Calculated properties

We ran HSE06 on CrRbKF₆ (F4̄3m, No. 216) and found that its total magnetic moment per atom is 0.2 μB per atom.
We ran r²SCAN+D3(BJ) on a 2D slab of Mo₄Se₇S (R3m, No. 160) (1 layer) (remark: doubtful) and found that its E_vac − E_CBM is 3.9 eV.
When the (100) surface plane of Ga₅AsSb₄ (I4̄, No. 82) (14.3 Å film) is calculated with PBEsol, the ionization potential is 4.8 eV.
When the (001) surface plane of Zr₂N₂O (Pnma, No. 62) (12.6 Å film) is calculated with PBEsol, the specific surface energy is 2.2 J m⁻².
When Ga substituting for Si in MgSiO3 (R32) (1 in 8) is calculated with PBE, the net spin magnetic moment per cell is 0.999 μB and the largest on-site spin moment is 0.116 μB.
We ran LDA on SiGeO₄ (F4̄3m, No. 216) (remark: doubtful: it includes the strain energy of another functional's geometry) and found that its E_mix (ref. SiO₂ and GeO₂, both Fd3̄m) is 6.897 meV/atom.
We ran PBEsol on Hf substituting for Y (site 1 of 2) in Y2ScInN4 (P2/m) (1 in 8) (remark: doubtful) and found that its substitutional energy is -0.3 eV.
We ran HSE06 on the (112̄0) surface plane of SnCSi (P3m1, No. 156) (7.3 Å film) (remark: doubtful: the step to a band edge, which was taken from another method's bands, may not hold here) and found that its theoretical band gap is 0.7 eV.
When the (001) surface plane of WIn₂O₆ (P4₂/mnm, No. 136) (19.3 Å film) is calculated with PBE, the ionization potential is 4.8 eV.
When a substitutional Sb atom in diamond (carbon) (1 in 54) is calculated with PBE, the substitutional energy is 16.2 eV.
When the (010) surface of ZrSiC2 (Pmc21) (18.7 Å film) is calculated with PBE, the specific surface energy is 1.8 J m⁻².
When the (112̄0) surface plane of GaInPAs (P3m1, No. 156) (8.3 Å film) is calculated with PET-OMAD-S+D3(BJ) (machine-learned potential), the specific surface energy is 0.9 J m⁻².
When a neutral Sr antisite on the Al site in double perovskite strontium aluminum tantalate (Fm3̄m, No. 225) (40-atom cell) is calculated with PBEsol, the average outward movement of the atoms coordinating the defect site is 0.203 Å and the max. displacement of host atoms is 0.807 Å.
We ran LDA on a 2D slab of 3R-tungsten(IV) sulfide (1 layer) and found that its ionization potential is 5.9 eV. Experimentally, WS2 (R3m) has an ionisation energy of 5.74 eV (film, 1 layer).
When a 2D slab of MgGeSi₂O₆ (R3, No. 146) (2 layers) is calculated with rev-vdW-DF2, the average nearest-neighbor distance is 1.824 Å, the distance between the outermost atomic planes is 9.573 Å and the average layer spacing d_avg is 6.132 Å.
When Bi replacing Cd in ZnCdS₂ (P4̄m2, No. 115) (under -1.5% of biaxial strain in the (001) plane, 1 in 8) is calculated with PBE, the unit-cell edge length a is 3.939 Å, the c lattice constant is 5.979 Å, the avg. dopant–NN distance (4 neighbors) is 2.766 Å and the volumetric strain based on volume per atom is 2.128 %.
When P substituting for S (site 1 of 3) in a sheet of HfZrS3Se (5.56% P) is calculated with LDA, the distance between the outermost atomic planes is 3.155 Å, the avg. dopant–NN distance (3 neighbors) is 2.514 Å and the relative variation of the area per atom is -0.829 %.
We ran HSE06 on ScGaN2 (R-3m) and found that its theoretical band gap is 2.7 eV.
We ran LDA on the (001) surface plane of rock-salt carborundum (16.2 Å film) and found that its specific surface energy is 1.7 J m⁻². Measurements on SiC (hexagonal, P63mc) find a mean surface energy of 3 J/m².
We ran PBE on GaInTl₂Se₄ (I4̄2m, No. 121) and found that its volume per atom is 29 Å^3/atom.
When Zn₂Mg₂SeTe₃ (Pm, No. 6) is calculated with B3LYP, the theoretical band gap is 2.1 eV.
We ran PBE on the (010) surface of WMo2AlN4 (Cm) (4.6 Å film) and found that its workfunction is 3.6 eV.
We ran PBEsol on the (010) surface plane of NiCo₅Fe₆ (Cmmm, No. 65) (17.8 Å film) and found that its specific surface energy is 2.6 J m⁻².
We ran PW91 on the (010) surface plane of Nb₂Zr (Fmmm, No. 69) (14.8 Å film) (remark: doubtful: it includes the strain energy of another functional's geometry) and found that its specific surface energy is 1.7 J m⁻².
When the (001) surface plane of SiSn (Pmma, No. 51) (12.2 Å film, hydrogen-capped) is calculated with rSCAN (remark: doubtful: it includes the strain energy of another functional's geometry), the surface formation energy with respect to the bulk and H₂ molecules is 0.854 J m⁻².
We ran PBEsol on a neutral O interstitial in beta-MoB2 (R-3m) (24-atom cell) and found that its max. displacement of host atoms is 0.344 Å.
When the (010) surface of TiTaSi4 (P21/m) (5.3 Å film) is calculated with LDA, the workfunction is 4.8 eV.
When a neutral missing Se atom in MoW₃S₇Se (P3m1, No. 156) (48-atom cell) is calculated with LDA, the theoretical energy separation between the highest filled and lowest empty states is 0.076 eV.
When the (112̄0) surface plane of hexagonal yttrium sesquioxide (P3̄m1, No. 164) (7.3 Å film) is calculated with WC (remark: doubtful: it includes the strain energy of another functional's geometry), the specific surface energy is 1.5 J m⁻². In experiments on Y2O3 (cubic, Ia-3), the mean surface energy is 1.66 J/m² (surface enthalpy).
We ran MACE-MPA-0 (machine-learned potential) on Sn₃InCu₂Au₂ (P3m1, No. 156) and found that its polycrystalline shear modulus in the Voigt-Reuss-Hill approximation is 20.05 GPa, its E_VRH is 54.99 GPa and its highest Γ-point phonon frequency of the simulation cell is 181.4 1/cm.
We ran HSE06@PBE on N replacing O (3-fold site) in baddeleyite-type hafnium(IV) oxide (6.25% N) and found that its theoretical largest energy gap near the Fermi level is 2.732 eV, its theoretical energy separation between the highest filled and lowest empty states is 2.196 eV, its net spin magnetic moment per cell is 1 μB and its largest on-site spin moment is 0.253 μB. In experiments on undoped HfO2 (monoclinic, P21/c), the band gap is 5.8 eV.
When the (100) surface plane of C49-titanium disilicide (8.9 Å film) is calculated with RPBE (remark: doubtful: it includes the strain energy of another functional's geometry), the specific surface energy is 1.8 J m⁻².